Measurements on SnSSe (alloy, P-3m1) find a band gap of 1.59 eV (nanostructure, diffuse reflectance).
Task: estimate the B3PW91 result for SnSSe (P63mc) (+0.8% biaxial strain in the (0001) plane).
Answer: calculated electronic band gap 1.57 eV